First-principles data

Ni5CuGa4 (space group P4/mmm), biaxial ε_∥ = -1.6%, (001) plane
functional: r2SCAN meta-GGA
volume: 11.7 Å³ per atom

PbGeSeO6 (space group P312), -1.5% strain applied along the [0001] axis
functional: N12
energy relative to the unstrained cell: 1.416 meV/atom
uniaxial stress, positive in tension: -1.868 GPa

CrAl8 (space group I4/mmm)
functional: HSE06 hybrid DFT
density of states within about 0.2 eV of the Fermi level: 0.379 states/eV per atom
spin polarisation near the Fermi level: 9.29 %
largest spin moment on one atom: 3.765 μB

CuSnS3 (space group P2_1/m)
functional: r²SCAN+rVV10
density: 4.142 g/cm³
mean distance to the nearest neighbour: 2.341 Å
lattice constant a: 6.793 Å
lattice constant b: 3.571 Å
lattice constant c: 9.361 Å
β of the conventional cell: 100.5 °

C2As4O4Se3 (space group C2/c)
functional: HSE06+D3
remark: doubtful
hole mass (harmonic mean over directions): 1.284 m_e

C14H12F4I2N2 (space group P2_1/c)
functional: rVV10
volume: 11.6 Å³ per atom
measured: volume = 12.43 Å³/atom (123 K, diffraction)

GeBi2Sb2Te7 (space group P-3m1), -2.25% strain applied along the [11-20] axis
functional: DFT-LDA
energy relative to the unstrained cell: 3.111 meV/atom
uniaxial stress, positive in tension: -1.441 GPa

Bi3Se2S2 (space group C2/m)
functional: r2SCAN meta-GGA
density of states within about 0.2 eV of the Fermi level: 0.369 states/eV per atom